{"formula": "Ag6InAl", "sg": "R-3", "case": "Mg substituting for In, 1 in 4", "xc": "DFT (r2SCAN)", "cell length a [Å]": 7.702, "lattice parameter c [Å]": 8.458, "average of the 12 shortest interatomic distances from the doping site [Å]": 2.944, "relative change in mean atomic volume [%]": -0.809}
{"formula": "Y₆MoO₁₂", "sg": "R-3, #148", "case": "Se_O (next to 4 Y), 1 in 36", "xc": "DFT (LDA)", "remark": "doubtful: it includes the strain energy of another functional's geometry", "substitutional energy [eV]": 6.47}
{"formula": "Ti₅Si₄", "sg": "P4₁2₁2, #92", "xc": "AM05", "remark": "doubtful: it includes the strain energy of another functional's geometry", "ΔE_f [eV per atom]": -0.88, "experiment": "formation enthalpy = -707 kJ/mol (direct reaction calorimetry)"}
{"formula": "HfNb₂VC₄", "sg": "I4/mmm, #139", "case": "neutral v_Hf, 32-atom cell, from the pure elements", "xc": "r²SCAN+D3(BJ)-ATM+SOC", "remark": "doubtful: it includes the strain energy of another functional's geometry", "defect formation energy [eV]": 6.31}
{"formula": "Sc13Ag13S2O24", "sg": "P-1", "case": "close pair", "xc": "SevenNet-l3i5 (machine-learned potential)", "pair interaction energy E_int (negative values indicate attraction) [eV]": -0.275}
{"formula": "ZrTiGe2O8", "sg": "Cm", "case": "neutral Ge vacancy (5-fold site), 36-atom cell", "xc": "DD-RSH-CAM", "remark": "doubtful", "calculated widest band gap in the vicinity of the Fermi level [eV]": 2.502}
{"formula": "Mo₄NiCuAl₁₀", "sg": "Pmmm, #47", "case": "neutral V_Al (next to 8 Al and 4 Mo), 32-atom cell, from the pure elements", "xc": "SevenNet-l3i5 (machine-learned potential)", "defect formation energy [eV]": 2.19}
{"formula": "Rh₃Pd", "sg": "P4/mmm, #123", "case": "Ru_Rh (next to 12 Rh), 1 in 24", "xc": "PET-OMat-S (machine-learned potential)", "substitutional energy [eV]": -0.13}
{"formula": "Cr₄SnS₈", "sg": "F-43m, #216", "case": "(0 0 1) face, 10.0 Å film", "xc": "HSE12s", "electron affinity χ [eV]": 5.37}
{"formula": "ordered ZnS₀.₄Se₀.₂Te₀.₄", "sg": "I-4m2, #119", "case": "(1 0 0) face, 8.1 Å film", "xc": "hybrid DFT (HSE06)", "calculated energy band gap [eV]": 2.32}
{"formula": "Hf₁₀In₃Sb₃", "sg": "P-62m, #189", "xc": "DFT (r2SCAN)", "DOS within ~0.4 eV of E_F [states/eV per atom]": 0.575}
{"formula": "delta′-Ti2N", "sg": "I41/amd", "case": "F substituting for N, 1 in 10", "xc": "SCAN+rVV10", "remark": "doubtful: it includes the strain energy of another functional's geometry", "substitutional energy [eV]": 1.21}
{"formula": "MnCoPt₆", "sg": "P4/mmm, #123", "xc": "DFT (PBEsol)", "remark": "not the ground state", "DOS within ~0.4 eV of E_F [states/eV per atom]": 1.127, "spin polarization near the Fermi level [%]": -21.56, "highest spin moment of any atom [Bohr magnetons]": 3.759}
{"formula": "CdAs₂", "sg": "I4₁22, #98", "case": "Pb_As, 1 in 16", "xc": "DFT (r2SCAN)", "cell length a [Å]": 8.122, "lattice parameter c [Å]": 4.719, "average of the 4 shortest interatomic distances from the doping site [Å]": 2.899, "relative change in mean atomic volume [%]": 1.907}
{"formula": "HfTaC₂", "sg": "P4/nmm, #129", "case": "(1 0 0) face, 6.4 Å film", "xc": "DFT (r2SCAN)", "work function [eV]": 3.78}
{"formula": "MgZr₂Ir₃", "sg": "P4/mmm, #123", "xc": "PET-OMat-S (machine-learned potential)", "elastic constant C11 [GPa]": 178.2, "elastic constant C12 [GPa]": 225.9, "elastic constant C13 [GPa]": 93.40, "elastic constant C33 [GPa]": 266.5, "elastic constant C44 [GPa]": 65.74}
{"formula": "ordered LaNiGe₀.₅Si₀.₅", "sg": "P4mm, #99", "case": "neutral V_Ni, 24-atom cell", "xc": "DFT (PBEsol)", "DOS within ~0.4 eV of E_F [states/eV per atom]": 0.886}
{"formula": "Sc₃PdNi₂", "sg": "P4/mmm, #123", "case": "(1 1 0) face, 9.0 Å film", "xc": "hybrid DFT (HSE06)", "work function [eV]": 3.52}
{"formula": "HfWO₄", "sg": "I4₁md, #109", "xc": "DFT (PBEsol)", "volume per atom [Å³/atom]": 11.8}
{"formula": "YLu3S4Te2", "sg": "C2", "xc": "DFT (r2SCAN)", "calculated energy band gap [eV]": 2.09}
{"formula": "AuAsO₄", "sg": "I-4, #82", "case": "(1 0 0) face, 12.1 Å film", "xc": "HSEsol+SOC", "electron affinity χ [eV]": 5.67}
{"formula": "Ca₂PdH₄", "sg": "I4/mmm, #139", "xc": "DFT (PBEsol)", "effective mass of electrons [m₀]": 0.20}
{"formula": "AgBSe₂", "sg": "P1, #1", "case": "Sb_Se (site 2 of 4), 1 in 16", "xc": "BEEF-vdW", "M_tot per cell [Bohr magnetons]": 1}
{"formula": "Hf4Co7Ge6", "sg": "Im-3m", "case": "Ni substituting for Co (6-fold site), 1 in 14", "xc": "hybrid DFT (HSE06)", "DOS within ~0.4 eV of E_F [states/eV per atom]": 0.364}
{"formula": "Mg3Y3PtSi2", "sg": "P-62m", "xc": "DFT (r2SCAN)", "cell length a [Å]": 7.232, "lattice parameter c [Å]": 4.245}
{"formula": "MAX-phase Mo₂GaC", "case": "Se_C, 1 in 8", "xc": "r²SCAN+D3(BJ)-ATM", "DOS within ~0.4 eV of E_F [states/eV per atom]": 0.508}
{"formula": "VHf₄TaC₆", "sg": "P1, #1", "case": "neutral vanadium-on-Hf antisite defect (site 3 of 4), 36-atom cell", "xc": "mBEEF", "DOS within ~0.4 eV of E_F [states/eV per atom]": 0.326}
{"formula": "ordered Ba₀.₅Sr₀.₅Al", "sg": "Cmcm, #63", "case": "(1 1 0) face, 4.4 Å film", "xc": "hybrid DFT (HSE06)", "remark": "doubtful: it includes the strain energy of another functional's geometry", "E_surf [J/m^2]": 0.60}
{"formula": "Zr₂S", "sg": "P-3m1, #164", "case": "(11-20) face, 3.5 Å film", "xc": "r²SCAN+SOC", "DOS within ~0.2 eV of E_F [states/eV per atom]": 1.552}
{"formula": "MgPd2Cu", "sg": "Fm-3m", "case": "(110) surface, 10.7 Å film", "xc": "vdW-DF3-opt2", "remark": "doubtful: it includes the strain energy of another functional's geometry", "E_surf [J/m^2]": 1.53}
{"formula": "Sc2Rh4ZnGa", "sg": "P4/mmm", "case": "neutral Zn-on-Rh antisite, 32-atom cell", "xc": "r²SCAN+SOC", "DOS within ~0.4 eV of E_F [states/eV per atom]": 0.266}
{"formula": "V₂RhC", "sg": "P6₃/mmc, #194", "case": "neutral v_Rh, 32-atom cell, from the pure elements", "xc": "DFT (PBEsol)", "defect formation energy [eV]": 3.05}